Hf3Zr2Se10, Sn substituting for Zr (SnZr) in a sheet, sublattice concentration 1/4
functional: mBEEF
valence band maximum below the vacuum level: 6.27 eV

MnN in I4/m, tetragonal, (110)-oriented surface, thickness t = 10.5 Å
functional: DFT (LDA)
remark: doubtful: it includes the strain energy of another functional's geometry
surface formation energy: 1.12 J/m²

BaY2O2 in I4/mmm, tetragonal
functional: DFT-PBEsol
lowest optical phonon frequency at Γ (imaginary shown as negative): 34.17 cm-1

Ba4CaAg in P4/mmm, tetragonal, (110)-oriented surface, thickness t = 11.6 Å
functional: WC
DOS near EF (about ±0.2 eV): 1.127 states/eV per atom

Y2CI2, Sc substituting for Y (ScY) in a sheet, sublattice concentration 1/14
functional: DFT-PBEsol
valence band maximum below the vacuum level: 5.02 eV

SrMgZnGe2 in I-4m2, tetragonal, (100)-oriented surface, thickness t = 4.4 Å
functional: SG4
DOS near EF (about ±0.2 eV): 0.359 states/eV per atom

Ca4H3F5 in P-43m, cubic
functional: r²SCAN+rVV10
median of the energy distribution of optical transitions: 10.32 eV

WCr4 in I4/m, tetragonal, neutral H interstitial (H(i)), 25-atom host supercell
functional: DFT (LDA)
DOS near EF (about ±0.4 eV): 0.841 states/eV per atom

Sr2SnO4 in P42/ncm, Rh substituting for Sr, 1 in 8
functional: PBEsol0
calculated largest Eg near the Fermi energy: 3.027 eV
calculated gap between the highest occupied and lowest unoccupied levels: 3.027 eV
cell spin magnetic moment: 1 Bohr magnetons
maximum local spin moment: 0.770 Bohr magnetons
measured: undoped Sr2SnO4 (Cmce): optical gap 4.6 eV (roughly, at an unstated temperature, by optical absorption)

Y5Sc3P8 in R-3m, rhombohedral
functional: PET-OMAD-S (machine-learned potential)
VRH shear modulus G: 57.40 GPa
VRH Young's modulus: 141.1 GPa
elastic modulus C11: 158.3 GPa
elastic modulus C12: 42.05 GPa
elastic modulus C13: 59.57 GPa
elastic modulus C33: 141.6 GPa

CuC2N3 in Cmcm, orthorhombic, Ir substituting for Cu (IrCu), sublattice concentration 1/6
functional: SevenNet-l3i5+D3(BJ) (machine-learned potential)
substitution energy E_sub: 2.17 eV

rhombohedral BiAlO3, Sb substituting for Al (SbAl), sublattice concentration 1/8
functional: DFT-r2SCAN
lattice constant a: 5.505 Å
c-axis length: 13.43 Å
average distance from the impurity site to the 6 nearest atoms: 2.198 Å
change in cell volume per atom: 5.565 %

Ti2Ta4Nb in P-1, triclinic
functional: DFT-PBEsol
calculated VBM–CBM gap: 0.00 eV

Mn3FeAl2B4 in Cm
functional: DFT-r2SCAN
remark: doubtful
E_form: -0.35 eV/atom

In4P3Sb in P1, triclinic, Sn substituting for In (SnIn) (site 1 of 8), sublattice concentration 1/16
functional: DFT-HSE06
remark: doubtful
cell spin magnetic moment: 0.000 Bohr magnetons
maximum local spin moment: 0.000 Bohr magnetons

CsKNaP in P-3m1
functional: DFT-r2SCAN
lattice constant a: 5.224 Å
c-axis length: 11.85 Å